HSE03 gives GeSi₄Sn (Imm2, no. 44) a calculated minimum direct band gap of 0.713 eV. HSE06@PBE gives a sheet of PtS2 a calculated minimum direct band gap of 2.787 eV. HSE06@PBE gives AuF₄Ga (Cmmm, no. 65) a calculated minimum direct band gap of 1.856 eV. PBE+D3 gives K5AgSe3 (P-62m) a calculated minimum direct band gap of 1.146 eV. Experimentally, unstrained InS (orthorhombic, Pnnm) has a smallest direct gap of 2.58 eV (single crystal, 10 K, optical absorption). r2SCAN+D3(BJ) gives InS (indium monosulfide) (P6₃/mmc, no. 194) (on the lattice of InSe) a calculated minimum direct band gap of 0.802 eV. PBEsol gives Ca5OSe4 (I4/mmm) (at 4 GPa) a calculated minimum direct band gap of 1.535 eV. GW (G0W0 from PBEsol) predicts that GeSi₂ (P-3m1, no. 164) (+2% biaxial strain in the (0001) plane, other dimensions held) has a calculated minimum direct band gap of 1.298 eV. GFN1-xTB (tight binding) predicts that Mo₃S₇SeW (P3m1, no. 156) (remark: doubtful: it relaxed to a cell whose proportions differ from the given one's by over 8%) has a calculated minimum direct band gap of 0.658 eV. HSEsol gives Si2GeSn (P3m1) (at 4 GPa) a calculated minimum direct band gap of 0.433 eV. PBEsol+U predicts that Cd₄Pb₂S₃Se₃ (P3m1, no. 156) has a calculated minimum direct band gap of 1.215 eV. Experimentally, unstrained CdCl2 (R-3m) has a band gap of 6.4 eV (single crystal, near-normal-incidence reflectance). PBE0@PBE predicts that CdCl₂ (cadmium chloride) (R-3m, no. 166) (on the lattice of CdBr2) has a calculated minimum direct band gap of 5.599 eV. GW (G0W0 from PBE) predicts that Al₂LaO₆Y (P4/mmm, no. 123) has a calculated minimum direct band gap of 4.814 eV. When NaBr (Fm-3m) is measured, the band gap is 7.5 eV (NaCl structure, approximate value). GW (G0W0 from PBE) predicts that rock-salt NaBr (Fm-3m) has a calculated minimum direct band gap of 6.685 eV. HSEsol gives a sheet of ZrSnSSe3 (remark: doubtful: the gap is so narrow that the bands may be crossed or inverted) a calculated minimum direct band gap of 1.064 eV. Experiment gives ZnSe0.5Te0.5 (alloy, F-43m) a band gap of 2.12 eV. GW (G0W0 from PBE) gives SeTeZn₂ (P-4m2, no. 115) a calculated minimum direct band gap of 1.647 eV. As measured, MnGeO3 (R-3) has an ordered moment of 4.6 μB (for Mn, 4.2 K, time-of-flight neutron powder diffraction). HSE06 predicts that ilmenite-type manganese metagermanate has a calculated minimum direct band gap of 3.528 eV and a highest spin moment of any atom of 4.548 μB.